Simulation summary

KTiI3 (space group P1)
functional: r2SCAN+U+rVV10
average volume per atom: 38.3 Å³ per atom

ZrHf2 (space group Cmcm, No. 63)
functional: r2SCAN
average volume per atom: 22.7 Å³ per atom

In9Mg3Ba (space group C2/m, No. 12)
functional: r2SCAN
average volume per atom: 26.2 Å³ per atom

Y2Rh5Zn2In (space group P4/mbm)
functional: r2SCAN
average volume per atom: 16.8 Å³ per atom

Zn2IrSi (space group P63/mmc, No. 194)
functional: r2SCAN
average volume per atom: 14.7 Å³ per atom

BiCoTh (space group F-43m, No. 216)
functional: r2SCAN
average volume per atom: 23.9 Å³ per atom

TiSe2 (space group P63/mmc)
functional: r2SCAN+rVV10
average volume per atom: 21.9 Å³ per atom
experiment: TiSe2 (P-3m1): volume 21.80 Å³/atom (diffraction)

Zr2BrCl5 (space group Amm2, No. 38)
functional: r2SCAN+rVV10
average volume per atom: 27.2 Å³ per atom

Al2MnV3 (space group P4mm, No. 99)
functional: r2SCAN
average volume per atom: 14.3 Å³ per atom

Ga2Rh2Ca (space group P4/mbm, No. 127)
functional: r2SCAN
average volume per atom: 16.1 Å³ per atom

LiCs2AsS4 (space group Fddd, No. 70)
functional: r2SCAN+rVV10
average volume per atom: 30.2 Å³ per atom

SnBeRbCl5 (space group C2/c, No. 15)
functional: r2SCAN+rVV10
average volume per atom: 28.5 Å³ per atom

Mg2Zn15Ga2 (space group R-3m)
functional: r2SCAN
average volume per atom: 15.5 Å³ per atom

Zn4AuCu4 (space group I4/mmm, No. 139)
functional: r2SCAN
average volume per atom: 13.1 Å³ per atom

SrCaAgBi (space group F-43m)
functional: r2SCAN+rVV10
average volume per atom: 29.5 Å³ per atom

Rb3AcNb2O8 (space group P-3m1)
functional: r2SCAN
average volume per atom: 20.6 Å³ per atom

ZnMg6CuO8 (space group P4/mmm, No. 123)
functional: r2SCAN+U
average volume per atom: 9.4 Å³ per atom

V4GePN2 (space group P-6m2)
functional: r2SCAN
average volume per atom: 11.4 Å³ per atom

Sm(IO3)3·2H2O (space group P-1, No. 2)
functional: r2SCAN+rVV10
average volume per atom: 12.5 Å³ per atom

RuCoSc6 (space group I4/mmm, No. 139)
functional: r2SCAN
average volume per atom: 20.8 Å³ per atom

Al4PtIrSc2 (space group Amm2, No. 38)
functional: r2SCAN
average volume per atom: 17.3 Å³ per atom

RbP (space group Pnma, No. 62)
functional: r2SCAN+rVV10
average volume per atom: 29.7 Å³ per atom

CrCsP2Se2S5 (space group C2, No. 5)
functional: r2SCAN+rVV10
average volume per atom: 25.9 Å³ per atom

calomel (HgCl)
functional: r2SCAN+rVV10
average volume per atom: 26.8 Å³ per atom
experiment: volume 27.35 Å³/atom (diffraction)